Calculated properties

1. Ca<sub>3</sub>Sr<sub>3</sub>GeO<sub>8</sub> (C2/m, monoclinic): r2SCAN+D3(BJ) volume per atom 15.2 A^3/atom
2. BiBa<sub>2</sub>K<sub>2</sub>Sb (P-4m2, tetragonal), biaxially strained by -1.5% in the (100) plane: PBEsol (remark: doubtful) static relative permittivity 9.9
3. CsRbH2Br4 (I422), on the lattice of CsRbH2Cl4: PBEsol relative permittivity ε<sub>r</sub> (electronic contribution, averaged over directions) 3.197, n<sub>∞</sub> (orientational average) 1.788, n<sub>e</sub> − n<sub>o</sub> -0.184
4. V<sub>3</sub>MoC<sub>4</sub> (Pmm2, orthorhombic): PET-OMat-S (machine-learned potential) shear modulus (VRH average) 45.23 GPa, VRH Young's modulus 126.4 GPa, Hill-averaged Poisson ratio 0.397, longitudinal sound speed in the polycrystalline material 7.144 km/s, transverse elastic wave velocity in the polycrystal 2.948 km/s, θ<sub>D</sub> from elastic constants 435.8 K
5. Mg<sub>2</sub>NiRh (P4/mmm, tetragonal): OFR2 calculated energy gap 0.00 eV
6. Cs2CdZnP2 (P-6m2): TASK calculated lowest direct band-gap energy E<sub>dir</sub> 1.132 eV
7. Hf<sub>2</sub>SrPb<sub>2</sub>O<sub>7</sub> (I4/mmm, tetragonal): HSE06 calculated lowest direct band-gap energy E<sub>dir</sub> 3.593 eV
8. AuPt<sub>2</sub>Cd<sub>3</sub> (P4/mmm, tetragonal): r2SCAN+SOC density of states N(E) averaged over approximately E<sub>F</sub> ± 0.4 eV 0.274 states/eV per atom
9. CuNaC<sub>2</sub> (P4/mmm, tetragonal), biaxially strained by +2% in the (110) plane: r2SCAN+D4 (remark: doubtful) relative permittivity ε<sub>r</sub> (electronic contribution, averaged over directions) 4.400, n<sub>∞</sub> (orientational average) 2.098
10. ZnCu<sub>2</sub>GeS<sub>2</sub>Se<sub>2</sub> (Fmm2, orthorhombic): r2SCAN calculated lowest direct band-gap energy E<sub>dir</sub> 0.401 eV [lab value: ZnCu2GeS2Se2 (alloy, I-4): band gap 1.69 eV (film, external quantum efficiency edge)]
11. AlGa<sub>2</sub>Cu<sub>3</sub> (P4/mmm, tetragonal): HSE06 E<sub>form</sub> -0.07 eV/atom
12. Pt<sub>4</sub>SeS<sub>3</sub> (I-42m, tetragonal): HSE06 mixing energy relative to PtS and PtSe in the P42/mmc structure 16.59 meV atom⁻¹
13. fluorite-type LaH<sub>2</sub>: PBEsol E<sub>form</sub> -0.67 eV/atom [lab value: formation enthalpy -208 kJ/mol, or -0.719 eV/atom (298 K)]
14. ZrPdNiGe (F-43m): RPA@r2SCAN E<sub>form</sub> -0.54 eV/atom
15. ZrAs (P6<sub>3</sub>/mmc, hexagonal), starting from the NiAs-type structure: HSE03+SOC (remark: doubtful: it includes the strain energy of another functional's geometry) total energy with respect to the P63/mmc structure 73.64 meV atom⁻¹
16. AlCaF<sub>6</sub> (Fm-3m, cubic): PET-MAD-S 1.6 (machine-learned potential) volume per atom 16.5 A^3/atom